Simulation summary

PBEsol run on monoclinic ordered Ba3As1.5P0.5 in Cm, #8 finished: mean distance from the Ba site to its first shell of neighbours = 3.607 Å
evGW0@r²SCAN run on trigonal HgZnSSe in P3m1, #156, ε_biax = -4.5% in the (10-10) plane, all other strains zero finished: calculated band gap = 1.4 eV
HSE06 run on orthorhombic LiPAsN in I212121, #24 (remark: doubtful: it includes the strain energy of another functional's geometry) finished: formation energy = -0.3 eV/atom
PBEsol0 run on C8H4Cl2N2 in C2/c, at 1 GPa finished: calculated band gap = 4.0 eV
r²SCAN-L run on orthorhombic SnAg2Cu3 in Amm2, #38 finished: calculated band gap = 0.0 eV
r2SCAN run on orthorhombic InPd in Cmcm, #63 finished: elastic Debye temperature = 176.7 K
HSE06 run on cubic AlN (aluminum nitride) in F-43m, #216 finished: calculated smallest direct gap = 5.596 eV; vs observed: AlN (F-43m): smallest direct gap = 5.93 eV (film, spectroscopic ellipsometry)
M06-HF run on orthorhombic Th4N2Bi2SO in C222, #21, +1.5% (100) biaxial strain finished: calculated band gap = 5.0 eV
HSE06 run on tetragonal Sn3AgAu4Ca2 in P-4m2, #115, at the lattice parameters of Sr2Au4AgSn3 finished: density of states within about 0.2 eV of the Fermi level = 0.298 states/eV per atom
r2SCAN run on tetragonal Ni6FeHf in P4/mmm, #123, uniaxially strained by +1% along [001] finished: net magnetic moment = 0.7 μB/atom
PBEsol run on monoclinic Au4CdMg3Ba3 in Cm, #8 finished: volume = 26 Å³/atom
BEEF-vdW run on orthorhombic PtRu3Zr2Si2Ge in Amm2, #38 finished: volume = 16 Å³/atom